compound & space group & system & functional & remark & result & observed \\
\hline
Be12Pd & I4/mmm, No. 139 & nickel substitutional on palladium, 1/4 substitution & r2SCAN+rVV10 & doubtful: it includes the strain energy of another functional's geometry & substitution energy 0.86 eV & - \\
ordered Ba0.5Sr0.5Se0.5Te0.5 (11-20) surface & R3m, No. 160 & d_slab = 7.0 Å & r2SCAN & - & conduction band minimum below the vacuum level 2.34 eV & - \\
MgLaAg2 & P63/mmc, No. 194 & gold substitutional on silver, 1/16 substitution & WC & doubtful: it includes the strain energy of another functional's geometry & substitution energy -0.96 eV & - \\
spinel ZnAl2Se4 & - & - & B3PW91 & - & volume 21.3 Å³ per atom & ZnAl2Se4 (I-4): volume = 23.58 Å³/atom (diffraction) \\
MnZnTi2O6 & R3 & - & optPBE-vdW & - & maximum site-projected spin moment 4.322 Bohr magnetons & - \\
Cd2Hg2Se3Te & P1 & - & r2SCAN & - & lattice parameter a 4.428 Å; unit-cell edge length b 7.660 Å; lattice constant c 7.667 Å & - \\
Hf3PtS8 & - & neutral sulfur vacancy (site 4 of 4) in a sheet, cell size N_atoms = 36 & PBEsol & doubtful & VBM depth below vacuum 6.09 eV & - \\
Ti2Al (10-10) surface & P-62m, No. 189 & d_slab = 4.3 Å & LDA & - & calculated E_gap 0.00 eV & - \\